Calculated properties

LaNiIn2Si (No. 44); r²SCAN (remark: without LO-TO splitting); highest zone-center phonon frequency: 313 cm-1
ordered Si0.5Ge0.25Sn0.25 (No. 156), -3% biaxial strain in the (10-10) plane, other dimensions held; PBEsol; density of states within about 0.2 eV of the Fermi level: 0.155 states/eV per atom; mean Fermi velocity: 4.378 10⁵ m/s; Drude plasma energy (mean over directions): 1.868 eV; resistivity times mean free path, ρλ (mean over directions): 64.31 10⁻¹⁶ Ω m²; energy relative to the unstrained cell: 23.72 meV/atom; mean in-plane stress, positive in tension: -5.673 GPa
HfZr2S3Se3 (No. 156); optB88-vdW; calculated band gap: 0.64 eV
BaLa2SnO6 (No. 146); PBEsol (remark: without LO-TO splitting); highest zone-center phonon frequency: 555 cm-1
NaBe4P3 (No. 166); PET-OMat-S (machine-learned potential); formation energy: -0.36 eV/atom
NaH2N (No. 113); rVV10; formation energy: -0.40 eV/atom; vs experimental value: NaH2N (Fddd): formation enthalpy -123.8 kJ/mol (298.15 K)
CsAgCl2 (P4/nmm); PBEsol; lowest optical phonon at the zone centre (negative if imaginary): 30.59 cm⁻¹
Sr2Zn3Al (No. 8); r2SCAN+SOC; density of states within about 0.2 eV of the Fermi level: 0.481 states/eV per atom
MgTe (Pmmn); PBEsol; calculated smallest direct gap: 2.276 eV; vs experimental value: MgTe (F-43m): band gap 3.67 eV (2 K)
Rh2AgIn (No. 123); HSE03; calculated band gap: 0.00 eV
CaCdMgSi2 (No. 119); HSE06 (remark: without LO-TO splitting); highest zone-center phonon frequency: 437 cm-1
Rh2Cu3Al3 (No. 189); SCAN+rVV10 (remark: doubtful: it includes the strain energy of another functional's geometry); formation energy: -0.59 eV/atom